Calculations on Pb2TeSe (Pmmm) with r2SCAN yield a calculated band gap of 0.64 eV. Experiment gives PbSe0.5Te0.5 (alloy, Fm-3m) a band gap of 0.3 eV (300 K, optical gap). Calculations on Cl2HgS2Sb2 (#12) with PBEsol yield a bulk modulus of 18 GPa. With r2SCAN, we obtain for a neutral As vacancy (site 5 of 8) in In5Ga3As8 (Pm) (32-atom cell) (remark: doubtful) a net spin moment of the cell of 0.481 μB and a largest spin moment on one atom of 0.056 μB. With LDA, we obtain for the (11-20) Br2Li4NNa surface (#166) (3.8 Å thick film) a calculated smallest direct gap of 1.080 eV. With PBEsol, we obtain for ScCr2W3 (Cm) a formation energy of 0.16 eV per atom. With SOGGA, we obtain for the point defect Sb_Pt (next to 2 Cu and 10 Pt) in CuPt7 (#225) (substitution level 1/28) a density of states within about 0.4 eV of the Fermi level of 1.080 states/eV per atom. Calculations on the (100) Co2Ni5Pd2 surface (#12) (5.1 Å thick film) with HSE06 yield a work function of 4.20 eV. Calculations on the (100) AlMn2Si surface (#139) (7.5 Å thick film) with r2SCAN yield a work function of 4.45 eV. With MACE-MPA-0 (machine-learned potential), we obtain for SrCo2Ga2 (P4/nmm) a bulk modulus of 69 GPa. Calculations on the point defect Al_Fe (site 2 of 4) in Fe13Ge3 (#221) (substitution level 1/26) with r²SCAN+rVV10 yield a substitution energy of -0.24 eV. With vdW-DF-cx, we obtain for the (0001) surface of Ba3RhC3N3 (P63/m) (8.6 Å film) a work function of 1.11 eV. With LDA, we obtain for the (100) AgAlCu surface (#107) (7.8 Å thick film) a work function of 4.38 eV. With r2SCAN, we obtain for a (001) film of CrRh2 (about 11 Å thick, with V for the outermost Cr) a work function of 5.00 eV. Calculations on Ag5BiTe6 (#12) with PBEsol yield a lowest optical phonon at the zone centre (negative if imaginary) of 29.29 cm⁻¹. With r²SCAN+D4, we obtain for a neutral F interstitial in InGa5PAs5 (Pm) (24-atom cell, from the pure elements) a formation energy of -1.85 eV. With EAM (force field), we obtain for MgNiPt2 (#139) (remark: doubtful: it relaxed to a cell whose proportions differ from the given one's by over 8%) a lowest optical phonon at the zone centre (negative if imaginary) of 112.5 cm⁻¹.